DFT results

| Crystal | Symmetry | System | Theory | Remark | Electron effective mass [m_e] | experimental value |
|---|---|---|---|---|---|---|
| ordered CuGa0.5Al0.5O2 | P2/m, no. 10 | - | mBJ | - | 0.65 | - |
| tetragonal SrTiO3 | I4/mcm | -3.6% biaxial strain in the (001) plane | PW91 | - | 0.73 | unstrained SrTiO3 (I4/mcm): electron mass 1.5 m_e (single crystal, quantum oscillations) |
| ordered GaSe0.25S0.75 | P3m1, no. 156 | +0.75% biaxial strain in the (0001) plane | DFT-PBE | - | 0.17 | - |
| Al2GaP3 | Cc, no. 9 | +1.2% biaxial strain in the (010) plane | DFT-PBE | doubtful | 0.36 | - |
| Hf3SnO8 | P4/mmm | - | DFT-PBEsol | - | 0.36 | - |
| AlN6Sc5 | R3, no. 146 | - | DFT-PBEsol | doubtful | 0.42 | - |
| SnSi3O8 | Immm | - | DFT-PBE | - | 0.33 | - |
| CdHg2Zn2S5 | Imm2 | +1.5% biaxial strain in the (010) plane | DFT-PBE | - | 0.08 | - |
| O4ScTa | P-4m2, no. 115 | - | DFT-r2SCAN | doubtful | 0.70 | - |
| CO4Si | F-43m, no. 216 | - | revPBE | - | 1.07 | - |
| CaPbS2 | R-3m, no. 166 | - | DFT-PBEsol | - | 0.26 | - |
| ordered Ba0.5Ca0.5F2 | R-3m, no. 166 | +1.5% biaxial strain in the (11-20) plane | DFT-PBEsol | - | 0.50 | - |
| ordered Mg0.5Zn0.5O | Cm, no. 8 | +1% biaxial strain in the (010) plane | DFT (LDA) | - | 0.25 | - |
| AsLi2PS6 | Cm, no. 8 | - | DFT-PBE | - | 2.37 | - |
| GeLi2O6Te | R3, no. 146 | - | revTPSS | - | 0.51 | - |
| Ag2CaGeO4 | I-42m, no. 121 | +2.4% uniaxial strain along [100], other dimensions held | DFT-PBEsol | - | 0.22 | - |